Zn3InGaO6 (space group R3m, no. 160), external pressure of 15 GPa by AM05 => theoretical minimum direct band gap 1.314 eV
PbCaHf2O6 (space group P4/mmm, no. 123) by HSE06 => theoretical minimum direct band gap 4.288 eV
MgCd2Zn3Se6 (space group P31m, no. 157), +2.4% [1-100] uniaxial strain, lateral dimensions fixed by PBE+U => theoretical minimum direct band gap 1.340 eV
ordered In0.5Al0.5N (space group P3m1, no. 156), (11-20) in-plane biaxial strain of +1% by HSE06@PBE => theoretical minimum direct band gap 1.906 eV; vs experiment: In0.5Al0.5N (alloy, wurtzite, P63mc): optical gap = 2.56 eV (film, sputtered on sapphire, degenerate n-type 10^20-10^21 cm-3, Burstein-Moss shifted)
AlB3N4 (space group P3m1, no. 156), (11-20) in-plane biaxial strain of -2% by HSE06 => theoretical minimum direct band gap 6.520 eV
SnSSe (space group P2/m, no. 10) by HSE06 => theoretical minimum direct band gap 1.731 eV
ZnTe (space group F-43m), -1.5% uniaxial strain along [110] by PBE0 => theoretical minimum direct band gap 2.572 eV; vs experiment: unstrained ZnTe (cubic, F-43m): band gap = 2.2 eV (298 K)
wurtzite BAs (space group P63mc) by PBEsol => theoretical minimum direct band gap 2.005 eV; vs experiment: BAs (zinc blende, F-43m): smallest direct gap = 4.12 eV (300 K, spectroscopic ellipsometry)
PbHgSeTe (space group P3m1, no. 156) by HSE06 (remark: doubtful: the gap is so narrow that the bands may be crossed or inverted) => theoretical minimum direct band gap 0.402 eV
ordered Ga0.4Al0.6P (space group C2, no. 5), lattice fixed to that of Ga2Al3As5 by HSE06@PBE => theoretical minimum direct band gap 2.539 eV
h-boron nitride, (0001) in-plane biaxial strain of +1.5% by HSE06@PBE => theoretical minimum direct band gap 4.687 eV; vs experiment: BN (hexagonal (h-BN), P63/mmc): smallest direct gap = 6.4 eV (film, 300 K, photocurrent spectroscopy)
WSTe (space group P63mc, no. 186) by SCAN => theoretical minimum direct band gap 1.572 eV